DFT results

| Crystal | Symmetry | Functional | Remark | Result | experimental value |
|---|---|---|---|---|---|
| HgB2C8N8 | P-3m1 | PET-MAD-S 1.6+D3(BJ) (machine-learned potential) | - | elastic constant C44 7.06 GPa; Poisson's ratio (Hill average) 0.307 | - |
| yttrium cobalt phosphide YCo₂P₂ | P4/nmm, #129 | PET-OMat-S (machine-learned potential) | - | elastic constant C44 91.18 GPa; Poisson's ratio (Hill average) 0.300; longitudinal speed of sound in a polycrystal 6.282 km/s; transverse speed of sound in a polycrystal 3.356 km/s; elastic Debye temperature 464.7 K | - |
| niobium phosphide | I4₁md, #109 | rev-vdW-DF2 | - | elastic constant C44 104.7 GPa; Poisson's ratio (Hill average) 0.257; longitudinal speed of sound in a polycrystal 7.239 km/s; transverse speed of sound in a polycrystal 4.139 km/s; elastic Debye temperature 542.2 K | C44 = 109 GPa (tetragonal non-centrosymmetric, single crystal, 77 K, ultrasound pulse-echo) |
| BaGa₂GeO₆ | R-3, #148 | SevenNet-l3i5 (machine-learned potential) | - | elastic constant C44 20.99 GPa; Poisson's ratio (Hill average) 0.310; longitudinal speed of sound in a polycrystal 5.545 km/s; transverse speed of sound in a polycrystal 2.909 km/s; elastic Debye temperature 397.5 K | - |
| ordered Ba₀.₈Ca₀.₂O | I4/m, #87 | MACE-MPA-0 (machine-learned potential) | - | elastic constant C44 34.95 GPa; Poisson's ratio (Hill average) 0.262; longitudinal speed of sound in a polycrystal 4.600 km/s; transverse speed of sound in a polycrystal 2.612 km/s; elastic Debye temperature 316.9 K | - |
| Fe-Ga-Tl compound Fe₃GaTl₂ | P4/mmm, #123 | MACE-MPA-0 (machine-learned potential) | - | elastic constant C44 25.51 GPa; Poisson's ratio (Hill average) 0.408; longitudinal speed of sound in a polycrystal 2.769 km/s; transverse speed of sound in a polycrystal 1.091 km/s; elastic Debye temperature 144.1 K | - |
| Mg2GeSiN4 | I-42m | PET-OMat-S (machine-learned potential) | - | elastic constant C44 108.3 GPa; Poisson's ratio (Hill average) 0.251; longitudinal speed of sound in a polycrystal 8.741 km/s; transverse speed of sound in a polycrystal 5.039 km/s; elastic Debye temperature 741.4 K | - |
| tantalum indium carbide Ta₂In₂C | R-3m, #166 | PET-OMAD-S (machine-learned potential) | - | elastic constant C44 66.01 GPa; Poisson's ratio (Hill average) 0.280; longitudinal speed of sound in a polycrystal 4.396 km/s; transverse speed of sound in a polycrystal 2.431 km/s; elastic Debye temperature 312.9 K | - |
| RuInF6 | R-3m | PBEsol | not the ground state | elastic constant C44 6.18 GPa; largest spin moment on one atom 1.670 μB; Poisson's ratio (Hill average) 0.328; longitudinal speed of sound in a polycrystal 2.165 km/s; transverse speed of sound in a polycrystal 1.096 km/s; elastic Debye temperature 147.2 K | - |
| titanium ruthenium nickel germanide TiRuNi₂Ge₂ | P4mm, #99 | PET-OMat-S (machine-learned potential) | - | elastic constant C44 42.64 GPa; Poisson's ratio (Hill average) 0.400 | - |
| CsGeO₆Br | P312, #149 | PBEsol | - | elastic constant C44 13.98 GPa; Poisson's ratio (Hill average) 0.297; longitudinal speed of sound in a polycrystal 4.691 km/s; transverse speed of sound in a polycrystal 2.521 km/s; elastic Debye temperature 334.4 K | - |
| zirconium tantalum gallium carbide Zr₃TaGa₂C₂ | P-3m1, #164 | PET-OMat-S (machine-learned potential) | - | elastic constant C44 87.33 GPa; Poisson's ratio (Hill average) 0.238; longitudinal speed of sound in a polycrystal 5.576 km/s; transverse speed of sound in a polycrystal 3.270 km/s; elastic Debye temperature 425.1 K | - |